Computed values

formula, space group, system, functional, calculated band gap [eV], experiment
hexagonal Be3N2, -, under biaxial strain of -1.2% in the (0001) plane, HSE, 4.60, "Be3N2 (Ia-3): band gap 3.8 eV (film, ellipsometry)"
InBSb2, "P-4m2, No. 115", uniaxially strained by -1.6% along [001], WC, 0.00, -
MgSnTe2, "R-3m, No. 166", external pressure of 2 GPa, HSE, 0.00, -
CuInBr4, "I-4, No. 82", -, SCAN0, 3.53, -
Hf2TiNbN, P4/mmm, -, GGA-PBEsol, 0.00, -
BiInO2S, "P4mm, No. 99", -, DD-RSH-CAM, 3.03, -
PbSi4C, "Imm2, No. 44", -, LDA, 0.00, -
BaBi2O6, "P-31m, No. 162", -, mTASK, 2.59, "band gap 2.6 eV (powder, 295 K, diffuse reflectance)"